{"compound": "tetragonal GST-124", "space_group": "I-4m2", "method": "rev-vdW-DF2", "mean atomic volume [Å3/atom]": 31.8}
{"compound": "trigonal hafnium dioxide", "space_group": "P3121", "system": "at the lattice parameters of TiO2", "method": "DFT-PBE", "mean nearest-neighbour distance [Å]": 1.950, "mean Hf-site bond distance (CN = 4) [Å]": 1.951}
{"compound": "monoclinic K3TaNb2O9", "space_group": "Cm", "method": "MACE-MPA-0 (machine-learned potential)", "mean atomic volume [Å3/atom]": 13.5}
{"compound": "tetragonal ordered Mg0.5Zn0.5SiAs2", "space_group": "I-4", "method": "DFT-PBEsol", "hole effective mass (harmonic mean over directions) [m_e]": 0.179}
{"compound": "tetragonal Sr3HfSn2O9", "space_group": "P4/mmm", "method": "DFT-PBE", "E_f [eV atom⁻¹]": -2.58}
{"compound": "orthorhombic Ru3Cu", "space_group": "Pmm2", "method": "DFT-r2SCAN", "E_f [eV atom⁻¹]": 0.24}
{"compound": "cubic ordered Ba0.5Sr0.5TiO3", "space_group": "Fm-3m", "system": "uniaxial strain ∥ [110]: +0.5%", "method": "DFT-r2SCAN", "electron effective mass m* [m_e]": 0.62}
{"compound": "KI", "space_group": "Fm-3m", "system": "-1.5% uniaxial strain along [110], other dimensions held", "method": "DFT-PBEsol", "lowest zone-center optical phonon frequency (negative if imaginary) [cm-1]": 98.31, "⟨ε∞⟩": 2.974, "directionally averaged long-wavelength refractive index": 1.724, "measured": "unstrained KI (Fm-3m): electronic permittivity = 2.62 (square of refractive index); unstrained KI (cubic, Fm-3m): refractive index = 1.631 (single crystal, at 2000 nm, 298 K)"}
{"compound": "rhombohedral YGaO3", "space_group": "R32", "system": "R32 ordering, 57% unlike pairs", "method": "optB88-vdW", "remark": "doubtful: it includes the strain energy of another functional's geometry", "energy relative to the R32 ordering with 71% unlike pairs [meV per atom]": -0.594}
{"compound": "hexagonal W2MoNbS8", "space_group": "P-6m2", "method": "GFN1-xTB (tight binding)", "lowest zone-center optical phonon frequency (negative if imaginary) [cm-1]": 13.01}
{"compound": "CuPt-ordered InGaAs2", "space_group": "R3m", "system": "-0.5% biaxial strain in the (0001) plane", "method": "PET-OMAD-S (machine-learned potential)", "remark": "without LO-TO splitting", "top zone-centre optical mode [cm-1]": 241}
{"compound": "GaAl6SbAs6", "space_group": "Cm", "method": "DFT-r2SCAN", "remark": "doubtful", "hole effective mass (harmonic mean over directions) [m_e]": 0.374}
{"compound": "trigonal GaBP2", "space_group": "P3m1", "system": "(0001)-plane biaxial strain: +1.6%", "method": "GLLB-SC", "theoretical minimum direct energy gap [eV]": 1.330}
{"compound": "hexagonal tripotassium bismuthide", "space_group": "P63/mmc", "system": "at the lattice parameters of K3Sb", "method": "PBE0", "theoretical minimum direct energy gap [eV]": 1.197}
{"compound": "monoclinic La2V2O9", "space_group": "C2/m", "method": "DFT-PBEsol", "mean atomic volume [Å3/atom]": 13.1}
{"compound": "rhombohedral CuRh2N2Cl2", "space_group": "R3m", "method": "DFT-PBEsol", "density of electronic states g(E) within roughly 0.4 eV on either side of the Fermi level [states/eV per atom]": 0.435}
{"compound": "rhombohedral InAlO3", "space_group": "R32", "method": "DFT-PBE", "lowest zone-center optical phonon frequency (negative if imaginary) [cm-1]": 141.7}
{"compound": "Ga3AlP3Sb", "space_group": "P3m1", "system": "on the lattice of Ga3AlAs3Sb", "method": "DFT-PBEsol", "mean nearest-neighbour distance [Å]": 2.463, "mean P-site bond distance (CN = 4) [Å]": 2.467}
{"compound": "cubic perovskite calcium hafnium oxide", "method": "DFT (LDA)", "remark": "doubtful", "hole effective mass (harmonic mean over directions) [m_e]": 1.273}
{"compound": "LaMnAsO", "space_group": "P4/nmm", "system": "at 4 GPa", "method": "DFT-PBEsol", "maximum site-projected spin moment [μB]": 3.108, "measured": "LaMnAsO (tetragonal, P4/nmm) at ambient pressure: ordered moment = 3.34 μB (powder, for Mn, 2 K, neutron diffraction)"}
{"compound": "orthorhombic perovskite barium titanium oxide", "system": "(001) biaxial strain, ε∥ = +3%, ε⊥ = 0", "method": "DFT (LDA)", "ΔE vs. the undeformed cell [meV per atom]": 25.47, "direction-averaged in-plane stress σip (positive for tension) [GPa]": 10.51}
{"compound": "monoclinic SnSi2O6", "space_group": "C2", "method": "DFT-PBE", "ρ_calc [g cm⁻³]": 3.358, "mean nearest-neighbour distance [Å]": 1.669, "unit-cell parameter a [Å]": 9.362, "cell length b [Å]": 4.964, "c lattice constant [Å]": 5.766, "conventional unit cell angle β [deg]": 90.75}
{"compound": "rhombohedral iron palladium", "space_group": "R-3m", "method": "DFT (LDA)", "total magnetic moment per atom [μB per atom]": 1.60, "measured": "Fe0.5Pd0.5 (alloy, Fm-3m): saturation moment per atom = 1.586 μB"}
{"compound": "CdSn3O4", "system": "two-dimensional (2D) nanosheet, uniaxial strain of -1% in the sheet plane, transverse to the shortest primitive vector", "method": "DFT (LDA)", "ΔE vs. the undeformed cell [meV per atom]": 0.811, "σ2D (uniaxial, tensile positive) [N/m]": -0.689}